DFT results

Bi substituting for Te in a sheet of WTe₂ (sublattice concentration 1/24) was studied in DFT (r2SCAN), where its unit cell dimension a equals 3.559 angstrom, its height difference Δz between the highest and lowest atoms equals 3.826 angstrom, its average distance from the dopant site to its 3 nearest neighbors equals 2.864 angstrom and its relative variation of the area per atom equals -0.079 %. Within DFT (r2SCAN), Ba₂SrV₂O₈ (R3̄m, No. 166) is found to have a unit cell dimension a of 5.747 angstrom and a c-axis length of 21.06 angstrom. Within DFT (r2SCAN), W substituting for Nb in Sc₂NbSi₂ (P4/mbm, No. 127) (sublattice concentration 1/6) is found to have a unit cell dimension a of 6.851 angstrom, a c-axis length of 3.792 angstrom, an average distance from the dopant site to its 4 nearest neighbors of 2.677 angstrom and a lattice volume change on a per-atom basis of -0.835 %. Within DFT (r2SCAN), In substituting for Mg in MgScZrIr (F4̄3m, No. 216) (sublattice concentration 1/8) is found to have a unit cell dimension a of 6.714 angstrom, an average distance from the dopant site to its 8 nearest neighbors of 2.920 angstrom and a lattice volume change on a per-atom basis of 0.674 %. RhCo₈ (I4/mmm, No. 139) was studied in DFT-PBEsol, where its unit cell dimension a equals 7.455 angstrom, its c-axis length equals 3.503 angstrom, its ρ_calc equals 9.797 g/cm³, its average nearest-neighbor distance ⟨dNN⟩ equals 2.424 angstrom and its average nearest-neighbor distance around Co (CN = 12) equals 2.478 angstrom. C49-TiSi₂ was studied in DFT (r2SCAN), where its unit cell dimension a equals 3.529 angstrom, its unit-cell parameter b equals 13.51 angstrom and its c-axis length equals 3.565 angstrom. When TiSi2 (Cmcm) is measured, a = 3.55, b = 13.49, c = 3.55 Å (film, X-ray diffraction, on the paper's own axes). Sc substituting for Hf in HfIrCu4 (F-43m) (1 in 4) was studied in DFT (r2SCAN), where its unit cell dimension a equals 6.796 angstrom, its average distance from the dopant site to its 16 nearest neighbors equals 2.858 angstrom and its lattice volume change on a per-atom basis equals 0.180 %. Within DFT (r2SCAN), Ga substituting for Mn in CaMnF₆ (Fm3̄m, No. 225) (sublattice concentration 1/4) is found to have a unit cell dimension a of 8.146 angstrom and a lattice volume change on a per-atom basis of 1.426 %. Within hybrid DFT (HSE06), Mg₂Pb₃S₃Se₂ (R3m, No. 160) is found to have a unit cell dimension a of 4.054 angstrom, a c-axis length of 50.63 angstrom, a ρ_calc of 6.389 g/cm³, an average nearest-neighbor distance ⟨dNN⟩ of 2.825 angstrom and a smallest interatomic separation of 2.711 angstrom. Li substituting for Zr in rock-salt ZrC (sublattice concentration 1/16) was studied in DFT (r2SCAN), where its unit cell dimension a equals 4.708 angstrom, its average distance from the dopant site to its 6 nearest neighbors equals 2.437 angstrom and its lattice volume change on a per-atom basis equals -0.226 %. SrLa2O4 (Fd-3m) was studied in DFT (r2SCAN), where its unit cell dimension a equals 10.32 angstrom. Within DFT (r2SCAN), Zn2SiO4 (I-42d) is found to have a unit cell dimension a of 7.021 angstrom and a c-axis length of 6.454 angstrom. Measurements on it find a = 7.007, c = 6.464 Å (diffraction structure refinement). Mo₃C₂Si (P6₃/mmc, No. 194) was studied in DFT (r2SCAN), where its unit cell dimension a equals 3.089 angstrom and its c-axis length equals 17.36 angstrom. Within DFT (r2SCAN), Sc₈PdCu₂ (C2/m, No. 12) is found to have a unit cell dimension a of 16.01 angstrom, a unit-cell parameter b of 4.736 angstrom and a c-axis length of 6.320 angstrom. Ca₃Pd₂In₃Ge (P31m, No. 157) was studied in DFT (r2SCAN), where its unit cell dimension a equals 7.645 angstrom and its c-axis length equals 4.107 angstrom. Within DFT (r2SCAN), Hg₃Zn₅S₄Se₄ (Pm, No. 6) is found to have a unit cell dimension a of 9.614 angstrom, a unit-cell parameter b of 4.023 angstrom and a c-axis length of 9.695 angstrom.